PBEsol predicts that InTl2GaSe4 [P2/m, #10] has a V/N of 24.9 Å3/atom.

PW91 gives the WMoGeSi3 (110) surface [P4mm, #99] (9.2 Å film) a near-Fermi-level density of states (DOS, window half-width ≈ 0.2 eV) of 0.505 states/eV per atom.

LDA predicts that HfNbCN [R3m, #160] has a near-Fermi-level density of states (DOS, window half-width ≈ 0.2 eV) of 0.337 states/eV per atom and an average Fermi velocity of 6.575 10⁵ m/s.

LDA predicts that a two-dimensional (2D) nanosheet of PbO [Pmn2_1, #31] (1 layer) (remark: doubtful: it includes the strain energy of another functional's geometry) has a ΔH_f of -1.21 eV per atom.

TPSS gives B substituting for Sn in zinc-blende SnC [F-43m] (25% B) (remark: doubtful) a cell spin magnetic moment of 0.120 Bohr magnetons and a maximum spin magnetic moment on a single atom of 0.017 Bohr magnetons.

LDA gives Bi-I (remark: doubtful) a near-Fermi-level density of states (DOS, window half-width ≈ 0.4 eV) of 0.214 states/eV per atom.

PET-OMAD-S+D3(BJ) (machine-learned potential) gives In3Ga5Te2Se2S4 [P3m1, #156] a Hill-averaged shear modulus G_H of 20.88 GPa, a Hill Young's modulus E_H of 53.08 GPa, an elastic constant C11 of 81.82 GPa, an elastic constant C12 of 28.98 GPa, an elastic constant C13 of 18.70 GPa and an elastic constant C33 of 58.61 GPa.

MACE-MPA-0+D3(BJ) (machine-learned potential) predicts that Br_S (next to 3 Zr) in ZrTiS4 [P-3m1, #164] (1 in 16) has an energy of substitution of -0.36 eV.

HSE06@PBE gives rutile MgF2 [P4_2/mnm, #136] a theoretical minimum direct energy gap of 9.459 eV. Measurements on it find a band gap of 12.4 eV (reflectance).

PET-OMat-S (machine-learned potential) gives the ScInN2 (10-10) surface [R-3m, #166] (3.8 Å film) a surface energy of 1.50 J m⁻².

PBEsol gives V_O^{×} (next to 3 Al and 1 Mg) in MgZnAl4O8 [F-43m, #216] (28-atom cell, from the pure elements) (remark: doubtful) a defect formation enthalpy ΔH_f of 6.79 eV.

LDA gives the Hf2CN (10-10) surface [P-3m1, #164] (11.0 Å film) an E_vac − E_F of 3.05 eV.

PBE gives a two-dimensional (2D) nanosheet of Hf2P3I3 [Pm, #6] (1 layer) a near-Fermi-level density of states (DOS, window half-width ≈ 0.2 eV) of 0.242 states/eV per atom.

r²SCAN predicts that YLuSiGeO7 [P1, #1] (remark: doubtful) has a m_h* (harmonic average over directions) of 2.689 m_e.

PBE gives rock-salt InTe a near-Fermi-level density of states (DOS, window half-width ≈ 0.4 eV) of 0.423 states/eV per atom.

PBE gives GaAl4As4Sb [R3m, #160] a lowest optical-branch frequency at the BZ center (negative for an imaginary mode) of 42.21 cm^-1.

PBE predicts that CsRbCd2F6 [Fm-3m, #225] has a Debye temperature Θ_D from the average sound velocity of 273.3 K.

MACE-MPA-0 (machine-learned potential) predicts that V substituting for Ta in TaNb3C3 [R3m] (1 in 4) has an energy of substitution of 0.24 eV.

r2SCAN+D3(BJ) gives Al2AsP [P-4m2, #115] a V/N of 21.4 Å3/atom.

PBEsol predicts that TiMoCo2Si2 [Pmc2_1, #26] has a lowest optical-branch frequency at the BZ center (negative for an imaginary mode) of 151.1 cm^-1.

PBE predicts that the Ca2OsH6 (111) surface [Fm-3m, #225] (16.5 Å film) has an E_vac − E_VBM of 3.80 eV.

r²SCAN predicts that the Sn3CGe2 (11-20) surface [P3m1, #156] (6.1 Å film) has an E_vac − E_F of 4.57 eV.

PBE predicts that InGa7Sb8 [P-4m2, #115] (far pair) has a pair interaction energy (negative = attractive) of 0.006 eV.

PBE predicts that Ag substituting for Li in LiRuGa2 [Fm-3m] (1 in 8) has a unit cell dimension a of 6.092 angstrom, a mean dopant-site bond length (CN = 8) of 2.730 angstrom and a ΔV/V (per-atom volumes) of 1.076 %.

Stillinger-Weber (force field) gives the (010) surface of Cd3SSeTe [Cm] (8.8 Å film) a surface energy of 0.72 J m⁻².

AM05 predicts that As_C (site 1 of 6) in TaSiC2 [P3m1, #156] (1 in 24) (remark: doubtful: it includes the strain energy of another functional's geometry) has an energy of substitution of 1.38 eV.

PET-OMat-S+D3(BJ) (machine-learned potential) predicts that K4Mg3NiF12 [Im-3m, #229] has a Hill-averaged shear modulus G_H of 45.10 GPa, a Hill Young's modulus E_H of 112.3 GPa, a maximum phonon frequency at Γ (simulation cell) of 497.4 cm^-1, a KNiF3–KMgF3 mixing energy (Pm-3m endmembers as reference) of -0.993 meV per atom, a ν_VRH of 0.245 and a speed of sound (longitudinal, polycrystalline) of 6.367 km/s.

PET-OMat-S (machine-learned potential) gives fcc Zn a V/N of 15.2 Å3/atom. Experiment gives Zn (P63/mmc) a volume of 15.21 Å³/atom (diffraction).

r2SCAN+rVV10 gives a two-dimensional (2D) nanosheet of BiSbTe3 [R3m, #160] (3 layers) a m_h* (harmonic average over directions) of 0.564 m_e.

PBE gives YNbO4 [P2/c, #13] a ΔH_f of -3.20 eV per atom.

PBE predicts that a neutral Al vacancy (next to 6 Al and 8 Ru) in Ru2Al3 [I4/mmm] (45-atom cell) has a near-Fermi-level density of states (DOS, window half-width ≈ 0.4 eV) of 0.403 states/eV per atom.

r²SCAN gives the (110) surface of Co2PdNi2 [I4mm] (5.3 Å film) a magnetization M of 1.18 μB/atom.